HfTeO4 [Cmmm] by GW (G₀W₀@PBE) => calculated direct band gap 2.506 eV
NaCl-type TcN by vdW-DF2 => density of states within about 0.2 eV of the Fermi energy 1.255 states/eV per atom, avg. Fermi velocity vF 3.178 10⁵ m/s, energy relative to the NiAs-type phase 348.2 meV atom⁻¹
Al3GaO6 [R3] by PBEsol => average volume per atom 8.8 Å^3/atom
LiMnO2 [R3m] by PBEsol (remark: not the ground state) => density of states within about 0.2 eV of the Fermi energy 0.706 states/eV per atom, avg. Fermi velocity vF 1.452 10⁵ m/s, DOS spin polarization near EF 73.14 %, maximum site-projected spin moment 3.621 μ_B [experiment: LiMnO2 (Pmmn): ordered moment 3.69 μB (for Mn, at 11 K, by neutron diffraction, on a powder)]
Sb2PCl [P3m1] by PET-OMat-S (machine-learned potential) => average volume per atom 27.7 Å^3/atom
AlB3N3As [Pmm2] by revPBE+D3(BJ) (remark: doubtful) => density of states within about 0.2 eV of the Fermi energy 0.108 states/eV per atom
ScIn2GaO6 [R3], ε_biax = -0.75% in the (0001) plane by PBEsol => electron effective mass 0.28 m_e
CaPb2PSb [P3m1] by r2SCAN+rVV10 (remark: doubtful: the gap is so narrow that the bands may be crossed or inverted) => calculated direct band gap 0.889 eV